According to PBEsol, double perovskite LaMgNaO₆Te has a lattice constant a of 5.569 Å, a lattice constant b of 5.535 Å and a lattice constant c of 7.850 Å.

At the HSE06 level, Cu replacing Ag (Cu_Ag) in AgCs₄I₃ [Cmmm] (1 out of 4) shows a lattice constant a of 11.06 Å, a lattice constant b of 15.62 Å, a lattice constant c of 5.517 Å, a mean distance from the doped site to its 6 nearest neighbours of 3.872 Å and a change in volume per atom of -0.405 %.

At the r2SCAN level, Zr replacing Ta (Zr_Ta) (site 2 of 3) in C₃Ta₅Ti [R3] (1 out of 20) shows a lattice constant a of 5.380 Å, a lattice constant c of 14.86 Å, a mean distance from the doped site to its 3 nearest neighbours of 2.274 Å and a change in volume per atom of 0.867 %.

At the r2SCAN level, Ga substituting for In in Au5In [P4/mmm] (1 in 4) shows a lattice constant a of 3.621 Å, a lattice constant c of 8.400 Å, a mean distance from the doped site to its 10 nearest neighbours of 2.861 Å and a change in volume per atom of -0.599 %.

At the HSE06 level, P replacing Zn (P_Zn) in sanmartinite (O₄WZn) (1 out of 8) shows a lattice constant a of 4.679 Å, a lattice constant b of 5.840 Å, a lattice constant c of 4.939 Å, a mean distance from the doped site to its 6 nearest neighbours of 2.212 Å and a change in volume per atom of 1.847 %.

At the r2SCAN level, F replacing O (F_O) (site 8 of 8) in HfNbO₈Ti₂ [Pmm2] (1 out of 16) shows a lattice constant a of 3.901 Å, a lattice constant b of 3.927 Å, a lattice constant c of 9.722 Å, a mean distance from the doped site to its 3 nearest neighbours of 2.161 Å and a change in volume per atom of -0.424 %.

At the r2SCAN level, GeHf₂O₈Si [Cmmm] shows a lattice constant a of 6.412 Å, a lattice constant b of 6.569 Å and a lattice constant c of 6.003 Å.

At the r2SCAN level, Cl replacing S (Cl_S) (site 5 of 6) in S₃TeZn₄ [Cm] (1 out of 12) shows a lattice constant a of 26.05 Å, a lattice constant b of 3.991 Å, a lattice constant c of 6.839 Å, a mean distance from the doped site to its 4 nearest neighbours of 2.594 Å and a change in volume per atom of 2.200 %.

According to r2SCAN, Ge replacing Sb (Ge_Sb) (site 3 of 4) in InNa₃Sb₂ [P2₁/c] (1 out of 16) has a lattice constant a of 10.37 Å, a lattice constant b of 7.933 Å, a lattice constant c of 16.56 Å, a mean distance from the doped site to its 9 nearest neighbours of 3.112 Å and a change in volume per atom of -0.962 %.

According to r2SCAN, RhSi3As2 [P1] has a lattice constant a of 5.245 Å, a lattice constant b of 5.694 Å and a lattice constant c of 7.748 Å.

According to r2SCAN, Nb replacing Te (Nb_Te) in Ag₂Se₄Te [Pbam] (1 out of 4) has a lattice constant a of 6.117 Å, a lattice constant b of 14.37 Å, a lattice constant c of 3.903 Å, a mean distance from the doped site to its 6 nearest neighbours of 2.594 Å and a change in volume per atom of -2.434 %.

According to rVV10, Sn2ZrF8 [C2/m] has a lattice constant a of 10.38 Å, a lattice constant b of 7.701 Å and a lattice constant c of 4.976 Å.

According to r2SCAN, In replacing Mo (In_Mo) in C₄MoNbSi₂ [P3m1] (1 out of 4) has a lattice constant a of 3.190 Å, a lattice constant c of 11.07 Å, a mean distance from the doped site to its 4 nearest neighbours of 2.217 Å and a change in volume per atom of 1.715 %.

At the r2SCAN level, AgCu₂I₄ [C2] shows a lattice constant a of 8.737 Å, a lattice constant b of 11.90 Å, a lattice constant c of 6.178 Å, a density of 5.430 g/cm³, a mean distance to the nearest neighbour of 2.614 Å and a mean distance from Cu to its 4 nearest neighbours of 2.585 Å.

According to r2SCAN, Zr replacing Nb (Zr_Nb) in NbSnTi₂ [P4₂/mmc] (1 out of 8) has a lattice constant a of 5.302 Å, a lattice constant c of 5.212 Å, a mean distance from the doped site to its 2 nearest neighbours of 2.687 Å and a change in volume per atom of 0.945 %.

According to r²SCAN+rVV10, Ta replacing W (Ta_W) in MoS₂Se₂W [Pmn2₁] (1 out of 4) has a lattice constant a of 3.263 Å, a lattice constant b of 12.78 Å, a lattice constant c of 5.641 Å, a mean distance from the doped site to its 6 nearest neighbours of 2.495 Å and a change in volume per atom of 0.380 %.

At the PBEsol level, Au replacing Rh (Au_Rh) (next to 9 Rh and 3 Ru) in Rh₅Ru₇ [P6̄m2] (doped with 6.67% gold) shows a lattice constant a of 2.696 Å, a lattice constant c of 25.73 Å, a mean distance from the doped site to its 12 nearest neighbours of 2.714 Å and a change in volume per atom of 0.701 %.

According to r2SCAN, Ni₄Rh [I4/m] has a lattice constant a of 5.641 Å, a lattice constant c of 3.553 Å, a density of 9.919 g/cm³, a mean distance to the nearest neighbour of 2.481 Å and a shortest distance between two atoms of 2.471 Å.

At the r2SCAN level, Au₂GaLaZn [I4̄m2] shows a lattice constant a of 4.351 Å, a lattice constant c of 11.10 Å, a density of 10.56 g/cm³, a mean distance to the nearest neighbour of 2.745 Å and a shortest distance between two atoms of 2.590 Å.

According to r2SCAN, LaP₂Rh₂ [Cmme] has a lattice constant a of 5.937 Å, a lattice constant b of 5.944 Å and a lattice constant c of 9.611 Å.

According to r2SCAN, Re substituting for Al in V3Al [Pm-3n] (25% Re) has a lattice constant a of 4.775 Å, a mean distance from the doped site to its 12 nearest neighbours of 2.670 Å and a change in volume per atom of -0.466 %.

According to HSE06, Ag replacing Mg (Ag_Mg) in B4 MgSe (1 out of 24) has a lattice constant a of 4.249 Å, a lattice constant c of 6.756 Å, a mean distance from the doped site to its 4 nearest neighbours of 2.632 Å and a change in volume per atom of 0.105 %.

At the r2SCAN level, NbRu₂V [P4/mmm] shows a lattice constant a of 2.929 Å, a lattice constant c of 6.800 Å, a density of 9.851 g/cm³, a mean distance to the nearest neighbour of 2.610 Å and a shortest distance between two atoms of 2.533 Å.

At the r2SCAN level, AlGa₃P₂Sb₂ [C2] shows a lattice constant a of 12.89 Å, a lattice constant b of 5.805 Å and a lattice constant c of 5.802 Å.

According to r2SCAN, Al₂Ru [Fddd] has a lattice constant a of 4.706 Å, a lattice constant b of 7.979 Å and a lattice constant c of 8.783 Å. Measurements on Al2Ru (Fddd) find a = 4.715 Å (on the paper's own axes).

According to r2SCAN, Se replacing O (Se_O) (site 2 of 2) in KNb₂O₆Sr [Cmmm] (1 out of 18) has a lattice constant a of 8.640 Å, a lattice constant b of 8.016 Å, a lattice constant c of 3.997 Å, a mean distance from the doped site to its 2 nearest neighbours of 2.400 Å and a change in volume per atom of 6.886 %.

According to r2SCAN, Y substituting for Mo (6-fold site) in Mo3B2 [P4/mbm] (1 in 18) has a lattice constant a of 6.041 Å, a lattice constant c of 3.190 Å, a mean distance from the doped site to its 6 nearest neighbours of 2.498 Å and a change in volume per atom of 2.425 %.

According to r2SCAN, Te replacing Sb (Te_Sb) in AuCs₂Sb [Cmcm] (1 out of 8) has a lattice constant a of 11.65 Å, a lattice constant b of 8.086 Å, a lattice constant c of 7.248 Å, a mean distance from the doped site to its 2 nearest neighbours of 2.955 Å and a change in volume per atom of -0.136 %.

At the r2SCAN level, Mn substituting for Ni (site 3 of 3) in IrCo8Ni3 [P3m1] (16.7% Mn) shows a lattice constant a of 2.540 Å, a lattice constant c of 24.20 Å, a mean distance from the doped site to its 12 nearest neighbours of 2.546 Å and a change in volume per atom of 1.164 %.

According to r2SCAN, Nb replacing Zr (Nb_Zr) in Hf₃Rh₂Zr [P4mm] (1 out of 4) has a lattice constant a of 3.251 Å, a lattice constant c of 10.54 Å, a mean distance from the doped site to its 14 nearest neighbours of 3.087 Å and a change in volume per atom of -0.966 %.

At the r2SCAN level, fergusonite LaNbO₄ [C2/c] shows a lattice constant a of 7.395 Å, a lattice constant b of 11.56 Å and a lattice constant c of 5.237 Å. Measurements on LaNbO4 (C2/c) find a = 5.558, b = 11.529, c = 5.201 Å (monoclinic fergusonite, 300 K, I2/a setting, powder XRD, on the paper's own axes).

At the r2SCAN level, I replacing Te (I_Te) in rock-salt SnTe [Fm3̄m] (1 out of 16) shows a lattice constant a of 6.395 Å, a mean distance from the doped site to its 6 nearest neighbours of 3.323 Å and a change in volume per atom of 1.173 %.